First-principles data

With r2SCAN, we obtain for Y4SnTe4 in C2/m a V/N of 33.2 Å³ per atom. Calculations on hafnium on the strontium site (8-fold site) in beta-Sr₂SiO₄ (1 in 8) with r2SCAN yield a net spin magnetization integrated over the cell of 2 Bohr magnetons. With r²SCAN+D4, we obtain for the (100) surface plane of K₄AgCl₅ in I4, tetragonal (4.8 Å film) a calculated smallest direct gap of 3.961 eV. Calculations on NbW in Amm2, orthorhombic with SOGGA yield a calculated bandgap of 0.00 eV. With r2SCAN, we obtain for a neutral sulfur antisite on the tellurium site (site 2 of 3) in BaAg₂SiSTe₃ in P1, triclinic (32-atom cell, from the pure elements) (remark: doubtful: it includes the strain energy of another functional's geometry) a defect formation enthalpy ΔHf of -0.75 eV. Calculations on the (100) surface plane of Ti₅In₂Sn in I4/mmm, tetragonal (10.3 Å film) with PBEsol yield a work function of 4.20 eV. Calculations on the (100) surface plane of Ga₅N₂P₂As in Imm2, orthorhombic (5.5 Å film) with HSE06 yield an ionization energy of 5.09 eV. Calculations on Ti₂NiPtGe₂ in P-4m2, tetragonal with HSE06 yield a calculated bandgap of 0.61 eV. Calculations on a neutral arsenic antisite on the titanium site in Ti₄As₃ in I-43d, cubic (28-atom cell) with rMS-RPBEl yield an electronic DOS in a window of about ±0.4 eV centered on the Fermi energy of 0.683 states/eV per atom. With r²SCAN+D4, we obtain for the (100) surface plane of CdZn₂O₃ in I-4m2, tetragonal (8.3 Å film) an electron affinity of 4.77 eV. Calculations on lutetium on the tellurium site in beta-TeO₃ (12.5% Lu) with HSE06 yield a calculated max. energy gap near EF of 1.756 eV, a calculated occupied-unoccupied gap of 0.142 eV, a net spin magnetization integrated over the cell of 3 Bohr magnetons and a largest on-site spin moment of 0.363 Bohr magnetons. Experimentally, undoped TeO3 (VF3-type rhombohedral (phase I, beta-TeO3), R-3c) has a band gap of 3.25 eV (powder). Calculations on the (11-20) surface plane of GaAlAsSb in R3m, rhombohedral (10.4 Å film) with r2SCAN yield a γ_surf of 0.60 J m⁻². With r²SCAN+D3(BJ), we obtain for Cd substituting for In (site 2 of 7) in In7GaSe6S2 in P3m1 (1 in 21) a lattice parameter a of 3.963 Å, a lattice parameter c of 33.06 Å, an average distance from the dopant site to its 4 nearest neighbors of 2.611 Å and a relative change in volume per atom of -0.321 %. With PBEsol, we obtain for a neutral nickel-site vacancy (site 2 of 3) in Mg₂LaNi₉ in R-3m, rhombohedral (36-atom cell) an electronic DOS in a window of about ±0.4 eV centered on the Fermi energy of 1.096 states/eV per atom, a spin polarization near EF of -10.04 %, a net spin magnetization integrated over the cell of 2.978 Bohr magnetons and a largest on-site spin moment of 0.153 Bohr magnetons. Calculations on the (101) surface plane of Zr₄AlAs in P4/mcc, tetragonal (4.2 Å film) with r2SCAN yield a nearest-neighbor distance averaged over all atoms of 2.799 Å, a separation of the film's two opposite outermost atomic planes of 2.865 Å and a closest atom–atom distance of 2.735 Å. With HSE06, we obtain for a neutral titanium-site vacancy (site 3 of 3) in Ti₆TaAlC₄ in P-6m2, hexagonal (48-atom cell) an electronic DOS in a window of about ±0.4 eV centered on the Fermi energy of 0.365 states/eV per atom.